{"formula": "RuNi", "sg": "R-3m", "case": "(0001)-plane biaxial strain: +0.8%", "xc": "DFT-PBE", "atomic volume [Å³ per atom]": 12.6}
{"formula": "TiSb (titanium monoantimonide)", "sg": "Fm-3m", "xc": "PET-OMAD-S (machine-learned potential)", "E_form [eV per atom]": -0.35, "observed": "TiSb (P63/mmc): formation enthalpy -127 kJ/mol, or -0.656 eV per atom (give or take 0.025, at 298 K, by direct synthesis calorimetry)"}
{"formula": "rhombohedral LAO", "sg": "R-3c", "case": "(0001)-plane biaxial strain: +1.6%", "xc": "optB88-vdW", "atomic volume [Å³ per atom]": 11.5, "observed": "unstrained LaAlO3 (R-3c): volume 11.05 Å³/atom (diffraction)"}
{"formula": "HfSSe", "case": "nanosheet, biaxial strain ε_∥ = +2.4%", "xc": "DFT-r2SCAN", "ionisation energy [eV]": 6.36}
{"formula": "titania-II", "sg": "Pbcn", "case": "-1.5% uniaxial deformation along [001]", "xc": "DFT-PBEsol", "maximum distance from Ti to its first-shell neighbors [Å]": 2.096, "avg. transverse strain ε_T [%]": 0.506}
{"formula": "HfO2 (hafnia)", "sg": "P42/nmc", "xc": "DFT-PBE", "stiffness matrix element C11 [GPa]": 364.9, "stiffness matrix element C12 [GPa]": 230.5, "stiffness matrix element C13 [GPa]": 56.97, "stiffness matrix element C33 [GPa]": 277.2}
{"formula": "GaZnInO4", "sg": "R3m", "xc": "DFT-PBEsol", "atomic volume [Å³ per atom]": 11.7}
{"formula": "BiMnS3", "sg": "C2/m", "xc": "r2SCANh", "net magnetic moment μ [μ_B/atom]": 0.00}
{"formula": "Cr2CoGa", "sg": "Fm-3m", "xc": "DFT-PBE", "net magnetic moment μ [μ_B/atom]": 1.48}
{"formula": "NaMnVF6", "sg": "P42nm", "case": "ε_biax = +1% in the (001) plane, all other strains zero", "xc": "DFT-PBEsol", "net magnetic moment μ [μ_B/atom]": 0.78}
{"formula": "BaSrOSe", "sg": "P4/mmm", "xc": "DFT-HSE06", "calculated minimum direct energy gap [eV]": 2.912}
{"formula": "gamma-Y2Si2O7", "sg": "P21/c", "xc": "DFT-PBEsol", "atomic volume [Å³ per atom]": 12.8, "observed": "Y2Si2O7 (C2/m): volume 12.91 Å³/atom (100 K, diffraction)"}
{"formula": "In3Al3NSb5", "sg": "P3m1", "xc": "DFT (LDA)", "near-Fermi-level density of states (DOS, window half-width ≈ 0.4 eV) [states/eV per atom]": 0.149}
{"formula": "InGaP2", "sg": "Pmc21", "xc": "PBE+D3(BJ)+SOC", "calculated bandgap energy [eV]": 0.91, "observed": "InGaP2 (phase not stated): band gap 1.83 eV (p-type)"}
{"formula": "sillimanite (Al2SiO5)", "case": "ε_biax = +1.6% in the (100) plane, all other strains zero", "xc": "HSE06@PBE", "calculated bandgap energy [eV]": 6.79, "observed": "unstrained Al2SiO5 (Pnma): band gap 9.1 eV (single crystal, XPS valence edge plus core-level electron energy loss onset)"}
{"formula": "SnSe (tin monoselenide)", "case": "nanosheet, biaxial strain ε_∥ = +2.25%", "xc": "MACE-MPA-0 (machine-learned potential)", "softest optical mode frequency at q = 0 (negative if unstable) [1/cm]": 42.77}
{"formula": "NaSbF4 (sodium tetrafluoroantimonate)", "sg": "R-3m", "xc": "DFT-PBE", "remark": "doubtful", "m_h* (harmonic average over directions) [m₀]": 2.829}
{"formula": "TiBiFe2O6", "sg": "R3", "case": "(0001)-plane biaxial strain: +1%", "xc": "DFT-PBEsol", "near-Fermi-level density of states (DOS, window half-width ≈ 0.2 eV) [states/eV per atom]": 0.777, "maximum spin magnetic moment on a single atom [μB]": 3.546, "elastic strain energy [meV atom⁻¹]": 1.656, "average in-plane normal stress (+ tensile, − compressive) [GPa]": 2.514}
{"formula": "w-boron nitride", "case": "(10-10)-plane biaxial strain: +0.8%", "xc": "DFT-PBEsol", "static dielectric constant ε_0": 6.9, "observed": "unstrained BN (phase not stated): static permittivity 4 (ceramic, hot-pressed, approximate)"}
{"formula": "wurtzite gallium(III) phosphide", "xc": "GW (G0W0@PBE)", "calculated bandgap energy [eV]": 2.02, "observed": "GaP (P63mc): band gap 2.19 eV (nanostructure, film, 10 K, photoluminescence excitation)"}
{"formula": "Sc2Ru3Ni3C2", "sg": "P-4m2", "xc": "revPBE", "atomic volume [Å³ per atom]": 12.8}
{"formula": "AgLiBi2O6", "sg": "R3", "xc": "DFT-PBEsol", "E_form [eV per atom]": -0.95}
{"formula": "B1 silver(I) chloride", "case": "(001)-plane biaxial strain: -0.5%", "xc": "PET-MAD-S 1.6 (machine-learned potential)", "elastic strain energy [meV atom⁻¹]": 0.212, "average in-plane normal stress (+ tensile, − compressive) [GPa]": -0.326}
{"formula": "LiIrZn2", "sg": "Fm-3m", "xc": "DFT-PBE", "softest optical mode frequency at q = 0 (negative if unstable) [1/cm]": 157.5}
{"formula": "MnFe2Co", "sg": "R-3m", "case": "-1% uniaxial deformation along [11-20]", "xc": "MEAM (force field)", "atomic volume [Å³ per atom]": 11.7}
{"formula": "MnVSi2", "sg": "P21", "case": "-1.2% uniaxial deformation along [010]", "xc": "MACE-MPA-0 (machine-learned potential)", "atomic volume [Å³ per atom]": 12.4}
{"formula": "TlAl2CAs", "sg": "P4mm", "xc": "revTPSS", "atomic volume [Å³ per atom]": 20.5}
{"formula": "LiBaVF6", "sg": "P-31c", "xc": "DFT-r2SCAN", "net magnetic moment μ [μ_B/atom]": 0.22}
{"formula": "RhCo2Ni", "sg": "Pmm2", "xc": "DFT-PBE", "near-Fermi-level density of states (DOS, window half-width ≈ 0.2 eV) [states/eV per atom]": 1.027, "DOS spin polarization near E_F [%]": -42.83, "maximum spin magnetic moment on a single atom [μB]": 1.839}
{"formula": "alpha-iron(II) sulfate", "case": "alternating spin-up and spin-down (110) planes", "xc": "DFT-PBE", "crystal density [g/cm^3]": 3.480, "average nearest-neighbor distance [Å]": 1.581, "observed": "FeSO4 (α, CrVO4 type, Cmcm): density 3.65 g/cm³ (powder, X-ray density)"}
{"formula": "InGaO3 II", "xc": "DFT (LDA)", "m_h* (harmonic average over directions) [m₀]": 1.579}
{"formula": "Fe5Mo3", "sg": "Im-3m", "xc": "EAM (force field)", "atomic volume [Å³ per atom]": 13.1}